First-principles data

| Crystal | Symmetry | Method | Result | observed |
|---|---|---|---|---|
| monoclinic manganese(III) arsenate | C2/c, No. 15 | r2SCAN+U | largest atomic magnetic moment 3.36 μB; spontaneous magnetization 0.00 T; FM stabilisation energy against the most favourable competing order -2 meV per magnetic atom | - |
| monoclinic KTiCl3 | C2/m, No. 12 | r2SCAN+U+rVV10 | maximum spin polarization of the current over all directions 0.0 %; largest altermagnetic band splitting 0.00 eV; average altermagnetic (AM) splitting of opposite-spin bands 0.000 eV | - |
| cubic LiMn2P | F-43m, No. 216 | r2SCAN | density 5.35 g cm⁻³; ΔE vs. competing phases 322 meV atom⁻¹; E_coh per atom 3.11 eV/atom; total DOS at the Fermi energy 0.33 per eV per atom | - |
| β-strontium disilicide | - | r2SCAN | density 3.51 g cm⁻³; ΔE vs. competing phases 14 meV atom⁻¹; total DOS at the Fermi energy 0.28 per eV per atom | density 3.51 g/cm³ (α-ThSi2 type, high-pressure high-temperature synthesised form, X-ray diffraction) |
| hexagonal Sr4FeOS4 | P63mc, No. 186 | r2SCAN | density 3.79 g cm⁻³; ΔE vs. competing phases 86 meV atom⁻¹; E_coh per atom 4.82 eV/atom | - |
| Mg2CrO4Br2 | Amm2 | PBE | average volume per atom 30.7 Å3/atom | - |
| Cs2CuNbSe4 | Fddd | PBE | density 4.30 g cm⁻³; ΔE vs. competing phases -37 meV atom⁻¹; E_coh per atom 3.81 eV/atom | - |
| Gd2NiSiI | P63mc | r2SCAN+rVV10 | shear modulus μ 41.9 GPa; Young's modulus (Y) 104 GPa | - |
| triclinic Ba5SrO2(CO4)2 | P1, No. 1 | r2SCAN | average volume per atom 15.2 Å3/atom | - |
| orthorhombic Sr2CoTi2O7 | Cmcm, No. 63 | r2SCAN+U | largest atomic magnetic moment 0.94 μB; spontaneous magnetization 0.00 T; FM stabilisation energy against the most favourable competing order -4.3 meV per magnetic atom | - |
| cubic TlHgF3 | Pm-3m, No. 221 | HSE06 | calculated band gap E_g 3.24 eV | - |
| rhombohedral bismuth selenide | R-3c, No. 167 | r2SCAN | average volume per atom 31.5 Å3/atom | Bi2Se3 (R-3m): volume 28.38 Å³/atom (diffraction) |
| orthorhombic Sr4Ca2Au2Pb | Immm, No. 71 | r2SCAN | net magnetic moment μ 0.00 μB/atom | - |
| Zr3Pd | Pm-3n | PBE | net magnetic moment μ 0.00 μB/atom | - |
| rhombohedral aluminum carbide | - | r2SCAN+rVV10 | density 2.99 g cm⁻³; ΔE vs. competing phases -225 meV atom⁻¹; E_coh per atom 5.67 eV/atom | density 2.99 g/cm³ (hexagonal) |
| Cs2TlBiCl6 | P21/c | r2SCAN+rVV10 | shear modulus μ 6 GPa; Young's modulus (Y) 15 GPa | - |